First-principles data

Crystal; Symmetry; System; Functional; Remark; Result; experiment
Pd5Zn; P-62m, No. 189; -; r²SCAN; -; "lattice constant a 4.756 Å; lattice constant c 4.504 Å; density 11.25 g/cm³; mean distance to the nearest neighbour 2.728 Å; shortest distance between two atoms 2.711 Å"; -
RuB; P-6m2, No. 187; Ru-site Pt, substitution level 1/18; r²SCAN; -; "lattice constant a 2.876 Å; lattice constant c 2.833 Å; mean distance from the doped site to its 6 nearest neighbours 2.241 Å; change in volume per atom 0.692 %"; -
Ca5PdGa2; Fmmm, No. 69; Ga-site Cd, substitution level 1/8; PBEsol; doubtful: the k-mesh, or the interpolation on it, may be too coarse; "lattice constant a 10.58 Å; lattice constant b 10.74 Å; lattice constant c 15.34 Å"; -
Mg3Zn5S8; P3m1, No. 156; S-site As (site 5 of 8), substitution level 1/24; r²SCAN; -; "lattice constant a 3.877 Å; lattice constant c 25.65 Å; mean distance from the doped site to its 4 nearest neighbours 2.560 Å; change in volume per atom 0.821 %"; -
BaZrO3; I4/mcm, No. 140; Ba-site Ti, substitution level 1/6; HSE06; -; "lattice constant a 5.909 Å; lattice constant c 8.338 Å; mean distance from the doped site to its 12 nearest neighbours 2.792 Å; change in volume per atom -1.171 %"; -
B2 RhAl; -; Rh-site Ti, substitution level 1/16; r²SCAN; -; "lattice constant a 2.991 Å; mean distance from the doped site to its 8 nearest neighbours 2.642 Å; change in volume per atom 1.336 %"; -
Sc4Ru2ZnGa; R-3m; -; r²SCAN; -; "lattice constant a 4.607 Å; lattice constant c 22.58 Å"; -
V4AgGaC2; P-6m2, No. 187; -; r²SCAN; -; "lattice constant a 2.915 Å; lattice constant c 13.19 Å"; -
In15PdSb16; I-43m, No. 217; -; r²SCAN; -; lattice constant a 13.03 Å; -
In3Ga2Al3N8; Cmm2, No. 35; Ga-site Ge (site 2 of 2), substitution level 1/4; r²SCAN; -; "lattice constant a 6.554 Å; lattice constant b 6.586 Å; lattice constant c 9.277 Å; mean distance from the doped site to its 4 nearest neighbours 1.893 Å; change in volume per atom 0.494 %"; -
rhombohedral GeTe; -; -; r²SCAN; -; "lattice constant a 4.186 Å; lattice constant c 11.10 Å"; a = 4.16, c = 10.677 Å (powder XRD)
MgTe; Imm2; under +0.5% of biaxial strain in the (110) plane; PBEsol; -; "lattice constant a 4.533 Å; lattice constant b 4.577 Å; lattice constant c 6.473 Å"; -
orthorhombic CoSe2; Pnnm, No. 58; Co-site Mg, substitution level 1/8; r²SCAN; -; "lattice constant a 4.920 Å; lattice constant b 5.889 Å; lattice constant c 3.652 Å; mean distance from the doped site to its 6 nearest neighbours 2.591 Å; change in volume per atom 3.740 %"; -
L10 MnPd; P4/mmm; V substituting for Pd, 1 in 16; r²SCAN; -; "lattice constant a 2.902 Å; lattice constant c 3.544 Å; mean distance from the doped site to its 12 nearest neighbours 2.788 Å; change in volume per atom 0.299 %"; -
Co5Ni4; I4/mmm; -; PBEsol; -; "lattice constant a 7.341 Å; lattice constant c 3.468 Å"; -
Hf2Ta5C7; R-3m, No. 166; Ta-site W (site 1 of 3), W doping level: 20%; r²SCAN; -; "lattice constant a 3.178 Å; lattice constant c 54.42 Å; mean distance from the doped site to its 6 nearest neighbours 2.207 Å; change in volume per atom -1.066 %"; -